{"compound": "cubic barium tin oxide", "method": "GW (G0W0@PBE)", "calculated electronic band gap [eV]": 2.05, "lab value": "band gap 3.1 eV (perovskite)"}
{"compound": "CaSr2O3", "space_group": "P-3m1, No. 164", "system": "biaxially strained by -1.2% in the (0001) plane", "method": "PBE", "total (electronic + ionic) dielectric constant": 18.3}
{"compound": "InGaSeTe", "space_group": "Fmmm", "method": "r2SCAN", "ΔEf [eV atom⁻¹]": -0.46}
{"compound": "PtGe4", "space_group": "P4/nbm, No. 125", "method": "PBEsol", "average volume per atom [Å^3/atom]": 17.6}
{"compound": "TaBiCd2O6", "space_group": "R-3, No. 148", "system": "biaxially strained by -1% in the (0001) plane", "method": "PBE", "unit-cell edge length a [Å]": 5.762, "unit-cell edge length c [Å]": 14.68, "crystal density [g cm⁻³]": 8.389, "⟨dNN⟩ [Å]": 2.086, "distance from bismuth to the closest atom in its first coordination shell [Å]": 2.369, "distance from bismuth to the furthest atom in its first coordination sphere [Å]": 2.369}
{"compound": "HfWSe2Te2", "space_group": "P-6m2, No. 187", "method": "HSE06", "calculated electronic band gap [eV]": 0.00}
{"compound": "BTO", "space_group": "Amm2, No. 38", "method": "PBEsol", "average volume per atom [Å^3/atom]": 12.7, "lab value": "volume 12.87 Å³/atom (diffraction)"}
{"compound": "Ta2O5", "space_group": "Pmm2", "system": "+2% biaxial strain in the (100) plane", "method": "PBE", "unit-cell edge length a [Å]": 3.853, "b [Å]": 7.565, "unit-cell edge length c [Å]": 6.356, "crystal density [g cm⁻³]": 7.923, "⟨dNN⟩ [Å]": 1.950, "distance from oxygen to the closest atom in its first coordination shell [Å]": 1.919, "lab value": "unstrained Ta2O5 (phase not stated): density 8.2 g/cm³ (printed as specific gravity)"}